Computed values

Calculations on Ga₂NP (R3m) (+2% uniaxial strain parallel to [11̄00]) with TASK yield a density of states within about 0.2 eV of the Fermi level of 0.037 states/eV per atom.
With r²SCAN, we obtain for V2IrC (R3m) (+0.5% uniaxial strain along [11-20]) a density of states within about 0.2 eV of the Fermi level of 0.509 states/eV per atom, a mean Fermi velocity of 3.166 10⁵ m/s, an energy relative to the unstrained cell of 0.430 meV/atom and a uniaxial stress, positive in tension of 2.141 GPa.
With r²SCAN, we obtain for WMoRu5Rh (Amm2) a density of states within about 0.2 eV of the Fermi level of 0.783 states/eV per atom.
With HSE, we obtain for Cu2Sb-type manganese aluminum germanide (P4/nmm) (ε_biax = +2% in the (110) plane, all other strains zero) a density of states within about 0.2 eV of the Fermi level of 0.249 states/eV per atom, a spin polarisation near the Fermi level of -1.54 % and a largest spin moment on one atom of 3.942 μB. Measurements on unstrained MnAlGe (P4/nmm) find an ordered moment of 1.4 μB (powder, for Mn, neutron diffraction).
Calculations on WMo₂ (P4/mmm) with HSE yield a density of states within about 0.2 eV of the Fermi level of 0.383 states/eV per atom.
With vdW-DF, we obtain for Pt₆Zn₂N (P4/mmm) a density of states within about 0.2 eV of the Fermi level of 0.501 states/eV per atom.
Calculations on W₂VSi₂ (P4/mbm) with AM05+SOC yield a density of states within about 0.2 eV of the Fermi level of 0.809 states/eV per atom.
Calculations on ScZrW₄ (F4̄3m) with vdW-DF3-opt2 yield a density of states within about 0.2 eV of the Fermi level of 0.675 states/eV per atom, a shear modulus (Hill average) of 79.87 GPa, a Young's modulus (Hill average) of 212.2 GPa, an elastic constant C11 of 293.3 GPa, an elastic constant C12 of 162.5 GPa and an elastic constant C44 of 91.31 GPa.
Calculations on Zr₂AgAl₂ (P4/mbm) with LDA yield a density of states within about 0.2 eV of the Fermi level of 0.456 states/eV per atom.
With v2-sregTM, we obtain for YPd₂Al₃ (P6/mmm) (ε_biax = +3% in the (101̄0) plane, all other strains zero) a density of states within about 0.2 eV of the Fermi level of 0.434 states/eV per atom.
Calculations on InGaPSb (P3m1) (ε_biax = -1% in the (0001) plane) with LDA yield a density of states within about 0.2 eV of the Fermi level of 0.169 states/eV per atom and a mean Fermi velocity of 3.441 10⁵ m/s.
Calculations on Mg3Sc4Ru (P4/mmm) with GGA-PBEsol yield a density of states within about 0.2 eV of the Fermi level of 0.833 states/eV per atom.
Calculations on Ti2Se (P63/mmc) (-1.2% biaxial strain in the (0001) plane) with OFR2 yield a density of states within about 0.2 eV of the Fermi level of 0.593 states/eV per atom, an energy relative to the unstrained cell of 3.543 meV/atom and a mean in-plane stress, positive in tension of -2.560 GPa.
With HSE12s, we obtain for AgIn₂ (Fm3̄m) (lattice fixed to that of CuIn₂) a density of states within about 0.2 eV of the Fermi level of 0.272 states/eV per atom and a mean Fermi velocity of 15.34 10⁵ m/s.
With GGA-PBEsol, we obtain for PdAs₂ (palladium diarsenide) (Pnnm) a density of states within about 0.2 eV of the Fermi level of 0.320 states/eV per atom, a shear modulus (Hill average) of 46.74 GPa, a Young's modulus (Hill average) of 124.5 GPa, a Drude plasma energy (mean over directions) of 3.570 eV, a resistivity times mean free path, ρλ (mean over directions) of 23.42 10⁻¹⁶ Ω m² and a Poisson's ratio (Hill average) of 0.332.
With HSE03, we obtain for In2NP (R3m) a density of states within about 0.2 eV of the Fermi level of 0.081 states/eV per atom.